{"compound": "CsRbC2", "space_group": "Pnma", "system": "neutral Cs monovacancy, 32-atom simulation cell", "method": "DD-r2SCANH", "theoretical maximum bandgap in the neighbourhood of the Fermi energy [eV]": 4.809, "theoretical HOMO-LUMO energy gap ΔE_HL [eV]": 0.125, "total spin magnetic moment of the cell [μB]": 1, "largest local magnetic moment (spin contribution) [μB]": 0.150}
{"compound": "ScSbO4", "space_group": "C2/c", "system": "Se substituting for O (next to 2 Sb and 1 Sc), site fraction 1/16", "method": "HSE06", "theoretical maximum bandgap in the neighbourhood of the Fermi energy [eV]": 3.488, "theoretical HOMO-LUMO energy gap ΔE_HL [eV]": 3.488}
{"compound": "SrGeN2", "space_group": "P21/c", "method": "HSE06", "theoretical maximum bandgap in the neighbourhood of the Fermi energy [eV]": 3.949, "theoretical HOMO-LUMO energy gap ΔE_HL [eV]": 3.949}
{"compound": "K3CuC4N4", "space_group": "R3c", "method": "DD-r2SCANH", "theoretical maximum bandgap in the neighbourhood of the Fermi energy [eV]": 7.888, "theoretical HOMO-LUMO energy gap ΔE_HL [eV]": 7.888}
{"compound": "CdHg2SeTe2", "space_group": "I-4m2", "method": "HSEsol", "theoretical maximum bandgap in the neighbourhood of the Fermi energy [eV]": 0.332, "theoretical HOMO-LUMO energy gap ΔE_HL [eV]": 0.332}
{"compound": "cubic antiperovskite Sr3NBi", "system": "As substituting for N, site fraction 1/7", "measured": "Sr3NBi (Pm-3m): optical gap = 0.89 eV (at an unstated temperature, by diffuse reflectance, on a powder)", "method": "GW (G₀W₀@r2SCAN)", "theoretical maximum bandgap in the neighbourhood of the Fermi energy [eV]": 0.517, "theoretical HOMO-LUMO energy gap ΔE_HL [eV]": 0.517}
{"compound": "Cs2PtP2", "space_group": "Cmcm", "system": "neutral He interstitial, 30-atom cell", "method": "r2SCAN", "theoretical maximum bandgap in the neighbourhood of the Fermi energy [eV]": 1.068, "theoretical HOMO-LUMO energy gap ΔE_HL [eV]": 1.068}
{"compound": "HfZrSnS6", "system": "Ti substituting for Sn in a sheet, site fraction 1/4", "method": "HSEsol", "theoretical maximum bandgap in the neighbourhood of the Fermi energy [eV]": 1.546, "theoretical HOMO-LUMO energy gap ΔE_HL [eV]": 1.546}
{"compound": "Ca2Al2O5", "space_group": "Fmmm", "system": "Ge substituting for Al (4-fold site), 1 in 8", "method": "HSE06", "theoretical maximum bandgap in the neighbourhood of the Fermi energy [eV]": 1.928, "theoretical HOMO-LUMO energy gap ΔE_HL [eV]": 1.554, "total spin magnetic moment of the cell [μB]": 1, "largest local magnetic moment (spin contribution) [μB]": 0.175}
{"compound": "alpha-arsenic telluride", "system": "Be substituting for As (6-fold site), site fraction 1/12", "measured": "undoped As2Te3 (C2/m): band gap = 1.0 eV (298 K)", "method": "rVV10", "theoretical maximum bandgap in the neighbourhood of the Fermi energy [eV]": 0.453, "theoretical HOMO-LUMO energy gap ΔE_HL [eV]": 0.000}
{"compound": "Sr2ZrTiO6", "space_group": "C2/m", "system": "neutral O monovacancy (4-fold site), 30-atom simulation cell", "method": "HSE06", "theoretical maximum bandgap in the neighbourhood of the Fermi energy [eV]": 2.669, "theoretical HOMO-LUMO energy gap ΔE_HL [eV]": 0.000, "total spin magnetic moment of the cell [μB]": 2, "largest local magnetic moment (spin contribution) [μB]": 0.289}
{"compound": "Be3CdZn3S7", "space_group": "R3m", "method": "BEEF-vdW", "theoretical maximum bandgap in the neighbourhood of the Fermi energy [eV]": 2.042, "theoretical HOMO-LUMO energy gap ΔE_HL [eV]": 2.042}